DFT results

formula	symmetry	system	functional	remark	result	observed
Cs2AgInCl6 double perovskite	-	-	r2SCAN0	-	a-axis length 10.501 Å	a = 10.47 Å (cubic double perovskite (elpasolite), 300 K, powder XRD)
srebrodolskite (Ca2Fe2O5)	-	-	r2SCAN+rVV10	-	spin magnetic moment of Fe 3.73 Bohr magnetons	ordered moment 4.5 μB (for Fe, 4.2 K)
SrO2	I4/mmm	-	r2SCAN+rVV10	-	E_coh 4.71 eV/atom	-
YTe3	Cmcm	-	HSEsol	-	formation enthalpy -1.1 eV/atom	-
half-Heusler TiNiSb	-	-	LDA	-	magnetic moment 0.0 Bohr magnetons per atom	-
buetschliite (K2Ca(CO3)2)	-	-	r2SCAN+D3	-	elastic tensor component C33 56.8 GPa; elastic tensor component C44 12.9 GPa; elastic tensor component C66 45.7 GPa	-
rocksalt RbBr	Fm-3m	-	HSEsol	-	frequency of the highest optical mode at Γ with LO–TO splitting 125 cm^-1; zone-centre longitudinal optic mode frequency 125 cm^-1	zone-centre LO phonon 129 cm⁻¹ (at 77 or 295 K)
wurtz-stannite Li2CdGeS4	-	geometry optimized with r2SCAN	HISS	-	theoretical smallest direct band-gap energy Eg,dir 3.98 eV	band gap 3.15 eV
Ti5Ge3	P63/mcm	-	r2SCAN+rVV10	-	magnetic moment 0.0 Bohr magnetons per atom	-
half-Heusler TiPtSn	-	-	r2SCAN0	-	cell volume per atom 19 Å3/atom	volume 19.48 Å³/atom (diffraction)
LiYF4	I41/a	-	r²SCAN	the highest of several in any direction	zone-centre longitudinal optic mode frequency 597 cm^-1	-
USi2	I41/amd	-	optB88-vdW	-	cell volume per atom 18 Å3/atom	volume 18.14 Å³/atom (diffraction)